## SnRbCsI$_{6}$ (F$\bar{4}$3m), Sb$_{\mathrm{Sn}}$, 1 in 4
PBE0 results
calculated maximum gap around the Fermi energy: 1.423 eV
calculated energy gap between occupied and unoccupied states: 0.679 eV
total spin moment per cell: 1 Bohr magnetons
max. atomic spin moment m$_{s}$: 0.041 Bohr magnetons

## IrCoGeSi (P21)
MACE-MPA-0 (machine-learned potential) results
atomic volume: 13.1 Å3/atom

## brookite titania (Pbca), (010) facet, 9.3 Å film
optB88-vdW results
ionization energy: 7.95 eV
lab value: TiO2 (phase not stated): ionisation energy 7.3 eV

## Pt$_{3}$SeS$_{5}$ (R3), 2D sheet, 2 layers
optB88-vdW results
remark: doubtful
ionization energy: 5.72 eV

## PbAl2O4 (Ama2)
PBEsol results
ΔH$_{f}$: -2.50 eV atom⁻¹

## ordered Ga$_{0.6}$Al$_{0.4}$Sb, (11$\bar{2}$0)-cut slab, about 9 Å thick ({110} on the underlying cubic axes), with Bi for the outermost Sb
PW91 results
calculated direct band gap: 0.883 eV

## TiHf$_{2}$C$_{3}$ (I4/mmm), neutral H$_{\mathrm{i}}$, 30-atom cell, from the pure elements
r2SCAN results
remark: doubtful: it includes the strain energy of another functional's geometry
energy of formation: 0.76 eV

## ordered W$_{0.5}$Mo$_{0.5}$STe (Cm), 2D sheet, 2 layers
LDA results
conduction band minimum below the vacuum level: 4.13 eV

## Cu$_{2}$ThSi$_{2}$ (P4/nmm)
r2SCAN+SOC results
calculated energy gap: 0.00 eV

## InSc$_{2}$N$_{3}$, (001)-cut slab, about 10 Å thick ({110} on the underlying cubic axes)
PW91 results
ionization energy: 3.76 eV

## trilithium bismuthide (P6$_{3}$/mmc), (0001) facet, 12.7 Å film
SCAN results
conduction band minimum below the vacuum level: 2.14 eV

## Zr3TiO8 (C222)
PBE results
bulk elastic modulus: 174 GPa

## Ge3Sn3N8 (R-3m)
PBE results
G$_{VRH}$: 108.6 GPa
modulus of elasticity (Hill average): 271.3 GPa
elastic tensor component C$_{11}$: 352.4 GPa
elastic tensor component C$_{12}$: 108.0 GPa
elastic tensor component C$_{13}$: 75.44 GPa
elastic tensor component C$_{33}$: 397.0 GPa

## MgPb3I8 (P2/m), neutral H interstitial, 24-atom cell, from the pure elements
SevenNet-l3i5 (machine-learned potential) results
remark: doubtful: it includes the strain energy of another functional's geometry
energy of formation: 1.59 eV

## calcium difluoride (Fm$\bar{3}$m), La$_{\mathrm{Ca}}$, 1 in 8
PBE results
a-axis lattice constant: 5.585 Å
average distance from the impurity site to the 8 nearest atoms: 2.501 Å
lattice volume change on a per-atom basis: 3.847 %

## K4Bi2O5 (Amm2)
optB88-vdW results
ΔH$_{f}$: -1.50 eV atom⁻¹

## SrCaCd2 (Fm-3m)
MACE-MPA-0 (machine-learned potential) results
atomic volume: 31.4 Å3/atom

## CrCo$_{2}$Si (Fm$\bar{3}$m), (110) facet, 8.0 Å film
r2SCAN results
remark: doubtful: it includes the strain energy of another functional's geometry
E$_{surf}$: 2.66 J m-2

## Pb$_{2}$Ba$_{3}$Ge$_{7}$ (C2/m)
r2SCAN results
ΔH$_{f}$: -0.26 eV atom⁻¹

## Ta$_{2}$Mg$_{4}$Se$_{9}$ (P$\bar{3}$c1)
HSE06@PBE results
calculated maximum gap around the Fermi energy: 1.336 eV
calculated energy gap between occupied and unoccupied states: 1.336 eV

## chromium silicon tritelluride (R$\bar{3}$), 2D sheet, 2 layers
PBE+D3(BJ) results
ionization energy: 4.90 eV

## YLa (R3m), (11$\bar{2}$0) facet, 3.7 Å film
PBE results
E$_{surf}$: 0.99 J m-2

## M'-yttrium orthotantalate, neutral Y$_{\mathrm{Ta}}$, 24-atom cell
HSE06 results
calculated maximum gap around the Fermi energy: 3.553 eV
calculated energy gap between occupied and unoccupied states: 1.947 eV
total spin moment per cell: 2 Bohr magnetons
max. atomic spin moment m$_{s}$: 0.580 Bohr magnetons
lab value: YTaO4 (P2/c): optical gap 5.1 eV (at an unstated temperature, from absorption and luminescence, on a powder)

## Al$_{4}$Sr (I4/mmm), (100) facet, 6.6 Å film
PBEsol results
E$_{surf}$: 0.95 J m-2

## ordered HfSi$_{0.5}$Ge$_{0.5}$O$_{4}$ (Immm)
PBE results
remark: doubtful: it includes the strain energy of another functional's geometry
energy relative to the composition-weighted average of HfSiO$_{4}$ and HfGeO$_{4}$ in their Cmmm forms: 1.018 meV per atom

## CdPt$_{5}$As (P4/mmm)
PBE results
a-axis lattice constant: 4.024 Å
c: 7.260 Å
mass per unit volume: 16.42 g/cc
average distance from each atom to its closest neighbor: 2.625 Å
average distance between As and its 8 nearest neighbours: 2.537 Å

## ordered In$_{0.5}$Ga$_{0.5}$S (P6$_{3}$mc), 2D sheet, 2 layers
rVV10 results
remark: doubtful
ionization energy: 6.42 eV

## L12 AgAu3 (Pm-3m)
MACE-MPA-0 (machine-learned potential) results
transverse wave speed c$_{T}$ in a polycrystalline solid: 1.207 km/s
Debye temperature (elastic): 155.3 K

## zirconium chloronitride (R$\bar{3}$m)
r2SCAN+rVV10 results
calculated energy gap: 2.05 eV
lab value: band gap 3.0 eV

## face-centered cubic elemental silver, (111) facet, 12.0 Å film
SCC-DFTB (tight binding) results
D(E) averaged from about 0.2 eV below to about 0.2 eV above E$_{F}$: 0.356 states/eV per atom

## SrCaTi2O6 (I-42m), (100) surface, 8.1 Å film
PBE results
remark: doubtful: it includes the strain energy of another functional's geometry
E$_{surf}$: 0.99 J m-2

## AlTi$_{3}$O$_{6}$ (R3)
GFN1-xTB (tight binding) results
D(E) averaged from about 0.4 eV below to about 0.4 eV above E$_{F}$: 0.543 states/eV per atom